First-principles data

At the PBEsol level, Ta$_5$B$_6$ [Cmmm] shows a net spin moment of 0.0 μB per atom.
According to r2SCAN+rVV10, the Ca$_3$Pd$_2$Al$_9$(123) surface [Immm] has an E$_{vac}$ − E$_F$ of 3.9 eV.
According to r2SCAN, Hf$_2$ReAg [Fm$\bar{3}$m] has a formation energy from the elements of -0.2 eV/atom.
According to r2SCAN+rVV10, perite (PbBiO$_2$Cl) has a mass per unit volume of 8.31 g/cc, an energy above the convex hull of competing phases of -73 meV atom⁻¹ and a cohesive energy E$_c$ of 3.99 eV/atom. In the lab, PbBiO2Cl (Cmcm) shows a density of 8.16 g/cm³ (perite).
According to r2SCAN, a neutral Fe vacancy in Fe$_3$Ni$_4$Ga [P4/mmm] (Fe-rich limit) has a formation energy E$_f$ of 0.8 eV.
At the r2SCAN level, the neutral point defect V_Cu in stannite Cu2HgSnTe4 (Cu-rich) shows a formation energy E$_f$ of 0.3 eV.
According to r2SCAN+rVV10, MgZn$_3$O$_4$ [I$\bar{4}$2m] has a mass per unit volume of 5.05 g/cc, an energy above the convex hull of competing phases of 42 meV atom⁻¹ and a cohesive energy E$_c$ of 4.25 eV/atom.
According to r2SCAN+rVV10, Hf$_3$Zr$_9$O$_4$ [R32] has a formation energy from the elements of -1.5 eV/atom.
At the r2SCAN level, wurtzite magnesium telluride shows an ε$_{elec}$ from r2SCAN of 4.96.
At the HSE06 level, Ag$_{24}$SeS$_7$F$_8$ [R3] shows a computed smallest direct band-gap energy E$_g$,dir of 1.03 eV.
At the r2SCAN level, Ca$_3$Ge$_4$ [P6$_3$/m] shows an incompressibility of 53 GPa.
According to r2SCAN, Mg2PtSi2 [C2/m] has a volume per atom of 17 A^3/atom.
According to r2SCAN, the Zr$_6$CoGa$_2$(11$\bar{2}$0) surface [P$\bar{6}$2m] has a r²SCAN adsorption energy of F of -3.012 eV.
According to r2SCAN, the Ta$_5$Pd$_2$(001) surface [I4/mmm] (remark: on (001), next to Pd) has a r2SCAN E$_{act}$ for surface dissociation of CH$_4$ (gas-phase initial state) of 1.304 eV and a TS energy for CH$_4$ bond scission calculated with the r2SCAN meta-GGA of 1.30 eV.
At the r2SCAN level, Sc6Ni2In [Immm] shows a shear modulus of 32 GPa and a Young's modulus of 85 GPa.
At the HSE06 level, lunar caustic (AgNO$_3$) [R3c] shows a computed smallest direct band-gap energy E$_g$,dir of 3.74 eV and a computed band-gap energy (incl. SOC) of 3.51 eV.
At the PBEsol level, the Nd$_3$Cu$_4$Ge$_4$(001) surface [Immm] shows a surface energy γ of 1.5 J/m².
At the r2SCAN level, AcMg3Zn2 [P6/mmm] shows a shear modulus of 23 GPa and a Young's modulus of 60 GPa.
According to r2SCAN, the LuNiGa$_2$(010) surface [Cmcm] (ISPIN = 1) has a surface energy γ of 1.4 J/m².
At the r2SCAN level, the V$_{20}$FeSi$_4$C$_7$(112) surface [Cmm2] shows a surface energy γ of 2.8 J/m².
According to r2SCAN, the (001) surface of β-Zr [Im-3m] has an E$_{vac}$ − E$_F$ of 3.2 eV. Experimentally, Zr (β (bcc), Im-3m) has a work function of 4 eV (polycrystal).
According to r2SCAN, the Sr$_2$FeTaO$_6$(111) surface [P2$_1$/c] has a surface energy γ of 1.3 J/m².
According to r2SCAN, ZrTiN$_2$ [R$\bar{3}$m] has an elongation of the Wulff polyhedron of 1, a degree of flatness of the equilibrium particle shape of 1, a surface area fraction of the dominant form on the equilibrium crystal shape of 100 %, a weighted surface energy of the Wulff shape of 1.498 J/m², a formation energy of a 5 nm nanoparticle of -1.738 eV/atom and a Wadell sphericity of the Wulff polyhedron of 0.81.
At the r2SCAN level, Mo$_6$Co$_7$ [R$\bar{3}$m] shows a formation energy from the elements of 0.1 eV/atom.
At the HSE06 level, rutile tin(IV) oxide shows a computed smallest direct band-gap energy E$_g$,dir of 2.93 eV and a mass per unit volume of 6.94 g/cc. When it is measured, the band gap is 3.6 eV (tetragonal) and the density is 7 g/cm³ (288 to 298 K).
According to r2SCAN, VPd3 [Pm-3m] has an incompressibility of 185 GPa. When VPd3 (I4/mmm) is measured, the bulk modulus is 180.3 GPa (ultrasonic sound velocities at 10 MHz).
According to r2SCAN, Y$_7$NbPd$_{40}$Sn$_8$ [I4/mmm] has a formation energy from the elements of -0.7 eV/atom.
According to r2SCAN, the ZrNi$_2$Si$_2$(112) surface [I4/mmm] (ISPIN = 1) has an E$_{vac}$ − E$_F$ of 4.7 eV.
According to r2SCAN, AgBi$_3$Ta$_{12}$O$_{36}$ [P1] has a shear modulus of 71 GPa and a Young's modulus of 169 GPa.
At the r2SCAN+rVV10 level, Mg$_3$ZrCd$_4$ [P4/mmm] shows an incompressibility of 65 GPa.
At the r2SCANh level, delafossite copper(I) ferrite (remark: the magnetic order is undecided) shows a largest local moment of 3.99 μB and a magnetic polarization J of 0.00 T. In experiments on it, the ordered moment is 4.4 μB (for Fe, by neutron diffraction) and the saturation moment per atom is 1.25 μB (delafossite, rhombohedral, powder, in a saturating field, 8 K, pulsed-field magnetization).
According to r2SCAN, ScHf$_4$N$_6$ [Cmcm] has a volume per atom of 12 A^3/atom.